{"compound": "monoclinic SnSi₂", "space_group": "P2/m, no. 10", "method": "r²SCAN", "lattice parameter a [Å]": 7.133, "b [Å]": 4.118, "lattice parameter c [Å]": 10.06}
{"compound": "triclinic Ba₃Ag₈Ga₃", "space_group": "P1̄, no. 2", "method": "r²SCAN", "lattice parameter a [Å]": 4.738, "b [Å]": 8.917, "lattice parameter c [Å]": 9.092}
{"compound": "ZnSO4", "space_group": "Pnma", "method": "r²SCAN", "lattice parameter a [Å]": 8.611, "b [Å]": 6.667, "lattice parameter c [Å]": 4.757, "measured": "a = 8.604, b = 6.746, c = 4.774 Å (crystal structure refinement, on the paper's own axes)"}
{"compound": "orthorhombic Sr₅InGe₂", "space_group": "Fmmm, no. 69", "system": "lead at the indium position, substitution level 1/4", "method": "r²SCAN", "lattice parameter a [Å]": 11.75, "b [Å]": 11.75, "lattice parameter c [Å]": 16.28, "mean dopant–neighbour distance over the 8 closest atoms [Å]": 3.571, "volume change per atom [%]": -0.448}
{"compound": "MgB4", "space_group": "Pnma", "method": "r²SCAN", "lattice parameter a [Å]": 5.482, "b [Å]": 4.380, "lattice parameter c [Å]": 7.398, "measured": "a = 5.464, b = 4.428, c = 7.472 Å (diffraction, on the paper's own axes)"}
{"compound": "La8AsP3Te4", "space_group": "R-3m", "method": "r²SCAN", "lattice parameter a [Å]": 8.791, "lattice parameter c [Å]": 22.35}
{"compound": "monoclinic Sc₂MnFeCGe₂", "space_group": "Cm, no. 8", "method": "PBEsol", "lattice parameter a [Å]": 10.19, "b [Å]": 3.664, "lattice parameter c [Å]": 6.489, "theoretical density [g/cm^3]": 6.019, "average nearest-neighbor distance [Å]": 2.105, "∠(a, c) of the conventional cell [deg]": 125.4}
{"compound": "trigonal AgAlS₂", "space_group": "P3m1, no. 156", "system": "selenium at the sulfur position (4-fold site), 12.5% Se substitution", "method": "HSE06", "lattice parameter a [Å]": 3.546, "lattice parameter c [Å]": 6.896, "mean dopant–neighbour distance over the 4 closest atoms [Å]": 2.488, "volume change per atom [%]": 2.099}
{"compound": "cubic MgLaAgIn", "space_group": "F4̄3m, no. 216", "system": "tin at the indium position, substitution level 1/8", "method": "r²SCAN", "lattice parameter a [Å]": 7.369, "mean dopant–neighbour distance over the 8 closest atoms [Å]": 3.185, "volume change per atom [%]": 0.104}
{"compound": "Sc₃NiAl₃Si₂", "system": "(101̄0) thin film, with a thickness of about 11 Å, orientation given in the ordered crystal's own axes", "method": "PBEsol", "lattice parameter a [Å]": 3.925, "b [Å]": 6.539, "average nearest-neighbor distance [Å]": 2.564, "separation of the outermost nuclei along the surface normal [Å]": 10.08}
{"compound": "ZrSe₂I₂", "system": "isolated sheet", "method": "HSE06", "lattice parameter a [Å]": 7.383, "b [Å]": 12.79, "separation of the outermost nuclei along the surface normal [Å]": 4.264}
{"compound": "rhombohedral Pb₄S₂SeTe", "space_group": "R3̄m, no. 166", "method": "r²SCAN", "lattice parameter a [Å]": 4.359, "lattice parameter c [Å]": 42.65}
{"compound": "rock-salt NpN", "system": "yttrium at the neptunium position, substitution level 1/16", "method": "PBEsol", "lattice parameter a [Å]": 4.798, "mean dopant–neighbour distance over the 6 closest atoms [Å]": 2.418, "volume change per atom [%]": 0.296}
{"compound": "tetragonal Pu₂Ni₂Sn", "space_group": "P4/mbm, no. 127", "system": "cobalt at the nickel position, 25% Co substitution", "method": "PBEsol", "remark": "not the ground state; doubtful", "lattice parameter a [Å]": 7.040, "lattice parameter c [Å]": 3.755, "mean dopant–neighbour distance over the 9 closest atoms [Å]": 2.753, "volume change per atom [%]": -0.949}
{"compound": "orthorhombic WP₂", "system": "gold at the tungsten position, substitution level 1/12", "method": "r²SCAN", "lattice parameter a [Å]": 3.185, "b [Å]": 11.28, "lattice parameter c [Å]": 5.022, "mean dopant–neighbour distance over the 7 closest atoms [Å]": 2.614, "volume change per atom [%]": 1.614}
{"compound": "Pd2Au3In3", "space_group": "P31m", "method": "r²SCAN", "lattice parameter a [Å]": 7.238, "lattice parameter c [Å]": 3.247}